First-principles data

When Ir₂PdNiGe₄ (Pm) is calculated with rSCAN (remark: doubtful: it includes the strain energy of another functional's geometry), the heat of formation is -0.35 eV per atom. When HfAgGe (I4/mmm) is calculated with DFT (PBEsol), the heat of formation is -0.44 eV per atom. When ordered RbTa₀.₅Nb₀.₅O₃ (Pmm2) is calculated with r2SCAN meta-GGA, the heat of formation is -2.80 eV per atom. When GeSb₂Se₂Te₂ (I4̄m2) is calculated with PET-MAD-S 1.6 (machine-learned potential), the heat of formation is -0.03 eV per atom. When Ru₂P (Fm3̄m) is calculated with r2SCAN meta-GGA, the heat of formation is -0.36 eV per atom. When Ti₄TaGa₄Al (C2/m) is calculated with SevenNet-l3i5 (machine-learned potential), the heat of formation is -0.43 eV per atom. We ran PBE+U on GdRe₂B₂ (Fddd) and found that its heat of formation is -0.21 eV per atom. When ordered InGa₀.₅Al₀.₅S₃ (Cm) is calculated with PBE+D3 (remark: doubtful: it includes the strain energy of another functional's geometry), the heat of formation is -0.79 eV per atom. We ran DFT (PBE) on Ti2Tc3Mn (Cmcm) and found that its heat of formation is -0.21 eV per atom. We ran SevenNet-0 (machine-learned potential) on BaAlBO₃F₂ (P6̄2c) and found that its heat of formation is -3.21 eV per atom. We ran SCAN on ReSSe (P6̄m2) (remark: doubtful: it includes the strain energy of another functional's geometry) and found that its heat of formation is -0.14 eV per atom. We ran TPSS on Pt3CuAl4 (R3) and found that its heat of formation is -0.84 eV per atom. When Sc₂MnIr₅B₂ (P4/mbm) is calculated with DFT (PBE), the heat of formation is -0.74 eV per atom. Experiment gives LiNbO3 (rhombohedral, R3c) a formation enthalpy of -1342 kJ/mol (powder, 298 K, oxide melt solution calorimetry with thermochemical cycle). When paraelectric LiNbO₃ is calculated with WC, the heat of formation is -2.75 eV per atom. When ordered SnS₀.₂₅Se₀.₇₅ (Cm) is calculated with rVV10 (remark: doubtful: the k-mesh, or the interpolation on it, may be too coarse), the heat of formation is -0.54 eV per atom. We ran MACE-MPA-0 (machine-learned potential) on Mn₂CuCoGe₂ (P6̄m2) and found that its heat of formation is -0.13 eV per atom.